Calculated properties

compound & symmetry & case & experiment & theory & magnetization M [μ_B/atom] \\
\hline
Ni$_{9}$AlSn$_{2}$ & I4/mmm & I4/mmm configuration, 67% heteroatomic pairs & - & r²SCAN & 0.11 \\
Co$_{2}$Ga$_{2}$Se$_{5}$ & P$\bar{3}$m1 & - & - & r²SCAN+rVV10 & 0.22 \\
Heusler NbCo$_{2}$Al & Fm$\bar{3}$m & - & saturation moment per atom 0.3375 μB & PBEsol & 0.50 \\
Co$_{2}$PtNi & P4/mmm & (001) plane strained biaxially by -1.6% & - & PBEsol & 1.13 \\